Calculated properties

When In₂AlMgSr₂ in Cm is calculated with r2SCAN, the volume is 28.9 Å³/atom.
We ran HSE06 on L12 LiAu₃ and found that its volume is 16.4 Å³/atom. In experiments on it, the volume is 15.68 Å³/atom (diffraction).
When NbVCu2Ge4 in P4mm is calculated with r2SCAN, the volume is 14.5 Å³/atom.
When AlInCu₂SeS₃ in P1 is calculated with PBEsol, the volume is 20.1 Å³/atom.